Computed values

A neutral tellurium-on-manganese antisite in a sheet of tantalum manganese telluride (TaMnTe$_{2}$) (32-atom supercell) was studied in DFT (PBEsol), where its thickness d from the bottommost to the topmost atom equals 4.878 angstrom and its maximum host-atom displacement equals 0.769 angstrom.

The (110) surface plane of ScIrGa$_{2}$ intermetallic (space group Cmcm, No. 63) (7.7 Å thick) was studied in r²SCAN+rVV10, where its γ$_{surf}$ equals 2.06 J/m2.

Within DFT (r2SCAN), the (11-20) surface of InGa3PAs3 (space group R3m) (4.0 Å film) is found to have a theoretical smallest direct gap of 2.099 eV.

Within DFT (PBEsol), the (010) surface plane of SnGe$_{4}$Si (space group Cm, No. 8) (8.2 Å film with H-terminated surfaces) is found to have a surface formation energy with respect to the bulk and H$_{2}$ molecules of 0.303 J/m2.

The (100) surface plane of VFePtPd intermetallic (space group I-4m2, No. 119) (5.6 Å thick) was studied in DFT (PBEsol) (remark: doubtful), where its workfunction equals 4.63 eV.

Neutral interstitial copper in ordered Sn$_{0.0625}$Ge$_{0.0625}$Si$_{0.875}$ (space group Cm, No. 8) (pure-element reservoirs, 48-atom supercell) was studied in DFT (PBEsol), where its formation energy equals 1.15 eV.

Within r²SCAN+D3(BJ), an antimony-for-bismuth substitution (6-fold site) in strontium bismuth titanium oxide (SrBi$_{2}$TiO$_{6}$) (space group R3, No. 146) (1 in every 6 substituted) is found to have a theoretical widest band gap in the vicinity of the Fermi level of 2.687 eV and a theoretical gap between the highest occupied and lowest unoccupied levels of 2.687 eV.

Ge$_{2}$Bi$_{2}$S$_{2}$Te$_{3}$ (space group Cm, No. 8) was studied in rev-vdW-DF2, where its unit cell dimension a equals 7.193 angstrom, its unit-cell edge length b equals 4.151 angstrom, its unit-cell edge length c equals 17.42 angstrom, its crystal density equals 6.511 g cm⁻³, its average nearest-neighbour interatomic distance equals 2.846 angstrom and its average bond length from Bi to its 3 closest atoms equals 2.903 angstrom.

Mg$_{6}$InSn intermetallic (space group P4/mmm, No. 123) was studied in DFT (r2SCAN), where its unit cell dimension a equals 4.457 angstrom and its unit-cell edge length c equals 8.964 angstrom.

Within OFR2, PtCu$_{3}$ intermetallic (space group P6$_{3}$/mmc, No. 194) is found to have an electronic DOS in a window of about ±0.4 eV centered on the Fermi energy of 0.412 states/eV per atom.

Within PET-OMat-S (machine-learned potential), the (100) surface plane of Sc$_{3}$SeS$_{2}$ (space group Immm, No. 71) (5.5 Å thick) is found to have a γ$_{surf}$ of 0.90 J/m2.

The (110) surface plane of CoCuInBi intermetallic (space group Pmc2$_{1}$, No. 26) (6.4 Å thick) was studied in DFT (r2SCAN), where its magnetization M equals 0.32 μB/atom.

The (001) surface of CoPd2 (space group Immm) (8.1 Å film) was studied in BEEF-vdW, where its electronic DOS in a window of about ±0.2 eV centered on the Fermi energy equals 1.216 states/eV per atom, its electron spin polarization in an energy window around E$_{F}$ equals -78.06 % and its largest single-site spin moment (m$_{max}$) equals 2.113 μ_B.

Within DFT (r2SCAN), a tin-for-antimony substitution (site 3 of 3) in lanthanum iridium silver antimonide (La$_{2}$Ir$_{3}$AgSb$_{4}$) (space group C222, No. 21) (1 in every 12 substituted) is found to have an electronic DOS in a window of about ±0.4 eV centered on the Fermi energy of 0.460 states/eV per atom.

The (10-10) surface plane of lanthanum yttrium oxide (LaYO$_{2}$) (space group R-3m, No. 166) (11.0 Å thick) was studied in DFT (PBEsol), where its γ$_{surf}$ equals 0.82 J/m2.

Within v2-sregTM, a hafnium-for-scandium substitution in ScCu$_{2}$Al$_{3}$ intermetallic (space group P6/mmm, No. 191) (dopant: Hf, 25%) (remark: doubtful: the k-mesh, or the interpolation on it, may be too coarse) is found to have an electronic DOS in a window of about ±0.4 eV centered on the Fermi energy of 0.312 states/eV per atom.

Within DFT (r2SCAN), the (110) surface plane of Ir$_{3}$Pt intermetallic (space group P4/mmm, No. 123) (9.6 Å thick) is found to have an electronic DOS in a window of about ±0.2 eV centered on the Fermi energy of 1.187 states/eV per atom.

An ultrathin sheet of LaHCl$_{2}$ (space group R3m, No. 160) (1-layer-thick film) was studied in r²SCAN+D3(BJ)-ATM+SOC, where its cleavage energy E$_{cl}$ equals 0.17 J/m2.

Within hybrid DFT (HSE06), MgLaPd2Al (space group P4/nmm) is found to have an electronic DOS in a window of about ±0.2 eV centered on the Fermi energy of 0.520 states/eV per atom.

The (010) surface plane of Ga$_{2}$S$_{2}$Te (space group Cc, No. 9) (6.9 Å thick) was studied in HSEsol, where its electron affinity (EA) equals 4.15 eV.

The (101) surface plane of hafnium zirconium carbide (HfZr$_{4}$C$_{4}$) (space group I4/m, No. 87) (11.8 Å thick) was studied in DFT (PBEsol), where its theoretical energy band gap equals 0.00 eV.

Within optB88-vdW, the point defect V_S[0] (site 2 of 8) in trigonal WTiMo₂S₈ (space group #156) (36-site supercell) is found to have an electronic DOS in a window of about ±0.4 eV centered on the Fermi energy of 0.200 states/eV per atom.

Within rVV10, ordered HfS$_{1.4}$Se$_{0.6}$ (space group Cm, No. 8) (remark: without LO-TO splitting) is found to have a highest Γ-point phonon frequency of 317 cm^-1.

Within DFT (PBEsol), a (10-10) film of Ti2ZnN (about 13 Å thick, with Zr for the outermost Ti) is found to have a workfunction of 3.83 eV.

Zr$_{2}$Cu$_{2}$Zn intermetallic (space group P4/mbm, No. 127) was studied in DFT (r2SCAN), where its unit cell dimension a equals 6.872 angstrom and its unit-cell edge length c equals 3.579 angstrom.

Fe substituting for Co in YCoAl5 (space group P4/mmm) (25% Fe) was studied in hybrid DFT (HSE06), where its electronic DOS in a window of about ±0.4 eV centered on the Fermi energy equals 0.244 states/eV per atom.

A zinc-for-copper substitution in Pd$_{4}$Cu intermetallic (space group I4/mmm, No. 139) (1 in every 5 substituted) was studied in DFT (PBEsol), where its substitution energy E$_{sub}$ equals -1.17 eV.

Within DFT (r2SCAN), barium scandium iridium oxide (Ba$_{2}$ScIrO$_{6}$) (space group Fm-3m, No. 225) is found to have a unit cell dimension a of 8.145 angstrom. In the lab, Ba2ScIrO6 (Fm-3m) shows a = 8.139 Å (3 K, neutron powder diffraction).

A ruthenium-for-iridium substitution (site 1 of 3) in iridium platinum germanide (Ir$_{3}$PtGe$_{4}$) (space group Pm, No. 6) (1 in every 12 substituted) was studied in hybrid DFT (HSE06), where its electronic DOS in a window of about ±0.4 eV centered on the Fermi energy equals 0.268 states/eV per atom.

Within hybrid DFT (HSE06), a neutral Li interstitial in Ba3InSe4Cl (space group I4/mcm) (36-atom cell, from the pure elements) (remark: doubtful: it includes the strain energy of another functional's geometry) is found to have a formation energy of 0.50 eV.

Within PBEsol+U, Fe2Nb2O7 (space group C2/m) is found to have a magnetization M of 0.73 μB/atom.

Within AM05, barium yttrium zirconium oxide (Ba$_{2}$YZrO$_{6}$) (space group C2/m, No. 12) is found to have an electronic DOS in a window of about ±0.4 eV centered on the Fermi energy of 0.918 states/eV per atom.